DFT results

Compound, Symmetry, Case, Functional, Remark, Result, measured
Lu₂CrAlO₆, "P4/mmm, #123", -, CHGNet 0.3.0 (machine-learned potential), not the ground state; without LO-TO splitting, highest zone-center phonon frequency 941 cm-1, -
Cu₃AsSe₄, "Pmn2₁, #31", using the Cu₃AsS₄ cell parameters, PBEsol, -, calculated band gap 0.0 eV, unstrained Cu3AsSe4 (I-42m): band gap 0.88 eV (298 K)
Ga₄AlInN₆, "R3, #146", "(112̄0) plane strained biaxially by +2%, remaining dimensions unchanged", PBEsol, -, "energy relative to the unstrained cell 11.80 meV/atom; mean in-plane stress, positive in tension 7.858 GPa", -
rock-salt BaO, Fm-3m, +1.5% shear strain between [001] and [110], LDA, -, calculated smallest direct gap 1.756 eV, "unstrained BaO (NaCl type, Fm-3m): smallest direct gap 3.98 eV (single crystal, 2 K, direct gap at X point)"
Ga₅N₄Sb, "R3m, #160", -, PET-MAD-S 1.6 (machine-learned potential), -, shear modulus (Hill average) 39.05 GPa; Young's modulus (Hill average) 103.4 GPa; elastic constant C11 240.6 GPa; elastic constant C12 94.41 GPa; elastic constant C13 17.68 GPa; elastic constant C33 173.7 GPa, -
TiFe5, F-43m, -, vdW-DF-cx+SOC, doubtful, net magnetic moment 1.7 μB/atom, -
AgNCO, "P2₁/m, #11", 4.5 GPa, r2SCAN+D3(BJ), -, volume 12 Å³/atom, AgNCO (P21/m) at ambient pressure: volume 14.89 Å³/atom (diffraction)
TaNbC₂, "P2/m, #10", ordered variant in P2/m, WC, -, density of states within about 0.4 eV of the Fermi level 0.341 states/eV per atom, -
LiSb₃O₄Br₂, "Amm2, #38", "biaxial ε∥ = -2%, (100) plane", PBEsol, -, mean electron effective mass 0.56 m_e, -
In₃AlNAs₃, "P3m1, #156", -, r²SCAN, -, volume 24 Å³/atom, -
fluorite-type silica, "Fm3̄m, #225", -, rigid-ion Morse (force field), -, energy relative to the P3121 structure 1207 meV/atom, -
SrAl2P2, P63/mmc, -, r2SCAN+D3(BJ), -, hole mass (harmonic mean over directions) 0.221 m_e, -
Ba₄Pt, "Pm3̄m, #221", -, MACE-MPA-0 (machine-learned potential), -, shear modulus (Hill average) 9.07 GPa; Young's modulus (Hill average) 23.33 GPa; elastic constant C11 35.04 GPa; elastic constant C12 9.75 GPa; elastic constant C44 7.24 GPa; Poisson's ratio (Hill average) 0.286, -
ZnIn4P4Se, R3m, +2.4% biaxial strain in the (0001) plane, PET-OMat-S (machine-learned potential), -, "energy relative to the unstrained cell 10.89 meV/atom; mean in-plane stress, positive in tension 2.732 GPa", -
C₄HN₅, "P2₁/c, #14", 4 GPa, rVV10, -, volume 10 Å³/atom, "C4HN5 (P21/c) at ambient pressure: volume 12.72 Å³/atom (200 K, diffraction)"
Ba₂SnO₂Te₂, "P2₁/m, #11", -, HSE06, -, onset of strong absorption (10 per μm) 3.217 eV; reflectance at 589 nm 16.33 %; refractive index at 589 nm 2.357; extinction coefficient at 589 nm 0.001; refractive index at 193 nm 1.732; extinction coefficient at 193 nm 1.682, -
VNi₂Te₆, "C2/m, #12", 1.5 GPa, r2SCAN+D3(BJ), -, density of states within about 0.2 eV of the Fermi level 0.338 states/eV per atom; spin polarisation near the Fermi level 23.90 %; largest spin moment on one atom 1.952 μB, -
Ba4SSe3, R-3m, -, PBEsol, -, calculated band gap 1.8 eV, -
MnFe₅Co₂, "I4/mmm, #139", -, PET-OMat-S (machine-learned potential), -, elastic constant C44 108.9 GPa; Poisson's ratio (Hill average) 0.290; longitudinal speed of sound in a polycrystal 6.016 km/s; transverse speed of sound in a polycrystal 3.272 km/s; elastic Debye temperature 483.2 K, -
Pt₄AuNi₅, "P4/mmm, #123", -, r²SCAN, doubtful, volume 13 Å³/atom, -
zeta phase FeZn₁₃, -, "biaxial ε∥ = -1.2%, (001) plane", PBEsol, doubtful, energy relative to the unstrained cell 2.428 meV/atom, -
CuGaSeTe, "R3m, #160", -, LDA, -, density of states within about 0.2 eV of the Fermi level 0.272 states/eV per atom, -
Ni₂InSn₃, "P4̄m2, #115", -, BEEF-vdW, -, density of states within about 0.4 eV of the Fermi level 0.365 states/eV per atom, -
Cr₂B (dichromium boride), "Fddd, #70", [100] axis strained uniaxially by +1.5%, HSE06, -, calculated band gap 0.0 eV, "unstrained Cr2B (Fddd): band gap 0 eV (a metal, no gap)"